DFT results

BiPt2Sc2Sb (F-43m), temperature: 300, grain: 50
functional: r²SCAN
lattice thermal conductivity along the c axis at 300 K (BTE, r2SCAN): 7.67 W/m-K
bulk-normalised phonon thermal conductivity κ_ph/κ_ph,bulk at grain size d = 50 nm and T = 300 K (r2SCAN): 35 %

W2TaNaSi6N12 (P-62m), temperature: 300
functional: r²SCAN
lattice thermal conductivity along the c axis at 300 K (BTE, r2SCAN): 1.59 W/m-K

SmLuO2(O2) (Cm), temperature: 300
functional: r²SCAN
lattice thermal conductivity along the c axis at 300 K (BTE, r2SCAN): 11.84 W/m-K
lattice thermal conductivity enhancement on isotopic purification at 300 K (r2SCAN): 1.2 %

PtPbS3 (Pnma), temperature: 300
functional: r2SCAN+rVV10
lattice thermal conductivity along the c axis at 300 K (BTE, r2SCAN): 1.25 W/m-K

β-YDS, temperature: 300
functional: r²SCAN
lattice thermal conductivity along the c axis at 300 K (BTE, r2SCAN): 8.38 W/m-K
r2SCAN-calculated κ_ph/CLTE at T = 300 K: 4.92 MW/m
expt.: thermal conductivity 5.4 W/(m K) (295 K)

rhombohedral bismuth(III) iodide, temperature: 300
functional: r2SCAN+rVV10
lattice thermal conductivity along the c axis at 300 K (BTE, r2SCAN): 0.33 W/m-K

Pt7PdS8 (P-4), temperature: 300
functional: r²SCAN
lattice thermal conductivity along the c axis at 300 K (BTE, r2SCAN): 25.15 W/m-K
lattice thermal conductivity enhancement on isotopic purification at 300 K (r2SCAN): 8.3 %

Mg6GeO8 (Fm-3m), temperature: 300
functional: r²SCAN
lattice thermal conductivity along the c axis at 300 K (BTE, r2SCAN): 14.93 W/m-K
lattice thermal conductivity enhancement on isotopic purification at 300 K (r2SCAN): 2.9 %

orthorhombic tin(II) tungstate, temperature: 300
functional: r²SCAN
lattice thermal conductivity along the c axis at 300 K (BTE, r2SCAN): 1.80 W/m-K

Sc2PbTe4 (Pnma), temperature: 300
functional: r²SCAN
lattice thermal conductivity along the c axis at 300 K (BTE, r2SCAN): 0.35 W/m-K

NbScMg2O6 (R3), temperature: 300
functional: r²SCAN
lattice thermal conductivity along the c axis at 300 K (BTE, r2SCAN): 9.03 W/m-K

Ga2GeO5 (P-1), temperature: 300
functional: r²SCAN
lattice thermal conductivity along the c axis at 300 K (BTE, r2SCAN): 10.48 W/m-K

SnAlGeSb (R3m), temperature: 300
functional: r2SCAN+rVV10
lattice thermal conductivity along the c axis at 300 K (BTE, r2SCAN): 21.14 W/m-K

silver indium ditelluride (Pna2_1), temperature: 300
functional: r2SCAN+rVV10
lattice thermal conductivity along the c axis at 300 K (BTE, r2SCAN): 1.32 W/m-K
expt.: AgInTe2 (chalcopyrite, I-42d): thermal conductivity 1.55 W/(m K)

TiCu4Se4 (R3m), temperature: 300
functional: r²SCAN
lattice thermal conductivity along the c axis at 300 K (BTE, r2SCAN): 1.60 W/m-K

SnNaP (P6_3mc), temperature: 300
functional: r2SCAN+rVV10
lattice thermal conductivity along the c axis at 300 K (BTE, r2SCAN): 1.69 W/m-K

ZrIBr (R3m), temperature: 300
functional: r2SCAN+rVV10
lattice thermal conductivity along the c axis at 300 K (BTE, r2SCAN): 1.20 W/m-K

LiSi3As3 (Pbam), temperature: 300
functional: r2SCAN+rVV10
lattice thermal conductivity along the c axis at 300 K (BTE, r2SCAN): 20.46 W/m-K

RbWSbO6 (Ima2), temperature: 300
functional: r²SCAN
lattice thermal conductivity along the c axis at 300 K (BTE, r2SCAN): 1.88 W/m-K

trigonal yttrium oxide sulfide, temperature: 300, grain: 20
functional: r²SCAN
lattice thermal conductivity along the c axis at 300 K (BTE, r2SCAN): 12.54 W/m-K

Mo2Se3S (P-6m2), temperature: 300
functional: r2SCAN+rVV10
lattice thermal conductivity along the c axis at 300 K (BTE, r2SCAN): 1.29 W/m-K

zinc-blende ZnSe (F-43m), temperature: 300
functional: r²SCAN
lattice thermal conductivity along the c axis at 300 K (BTE, r2SCAN): 19.70 W/m-K
expt.: thermal conductivity 18 W/(m K) (polycrystal, CVD)

Al4Mg3Ca3C4O4 (R-3m), temperature: 300, grain: 20
functional: r²SCAN
lattice thermal conductivity along the c axis at 300 K (BTE, r2SCAN): 5.45 W/m-K

Sn9Cd7Ba6K2Ge30 (R3), temperature: 300
functional: r2SCAN+rVV10
lattice thermal conductivity along the c axis at 300 K (BTE, r2SCAN): 0.52 W/m-K

zinc-blende ruthenium monocarbide, temperature: 300
functional: r²SCAN
lattice thermal conductivity along the c axis at 300 K (BTE, r2SCAN): 133.99 W/m-K
lattice thermal conductivity enhancement on isotopic purification at 300 K (r2SCAN): 26.7 %

AlCuSi2As4 (I-4), temperature: 300
functional: r²SCAN
lattice thermal conductivity along the c axis at 300 K (BTE, r2SCAN): 30.19 W/m-K

ordered MoTe1.5Se0.5 (P6_3/mmc), temperature: 300
functional: r2SCAN+rVV10
lattice thermal conductivity along the c axis at 300 K (BTE, r2SCAN): 2.08 W/m-K

ordered AgIn0.5Ga0.5Te2 (I-4), temperature: 300
functional: r²SCAN
lattice thermal conductivity along the c axis at 300 K (BTE, r2SCAN): 1.67 W/m-K

wurtzite BAs (P63mc), temperature: 300
functional: r²SCAN
lattice thermal conductivity along the c axis at 300 K (BTE, r2SCAN): 885.46 W/m-K
expt.: BAs (zincblende, F-43m): thermal conductivity 1180 W/(m K) (single crystal, 298 K, isotopically pure 11B, highest of many spots, time-domain thermoreflectance)

Al2Si2O7 (P-1), temperature: 300
functional: r²SCAN
lattice thermal conductivity along the c axis at 300 K (BTE, r2SCAN): 25.81 W/m-K

Cu2HgSiTe4 (I-42m), temperature: 300
functional: r2SCAN+rVV10
lattice thermal conductivity along the c axis at 300 K (BTE, r2SCAN): 2.13 W/m-K

La3Sc2Ga3O12 (Ia-3d), temperature: 300
functional: r²SCAN
lattice thermal conductivity along the c axis at 300 K (BTE, r2SCAN): 6.80 W/m-K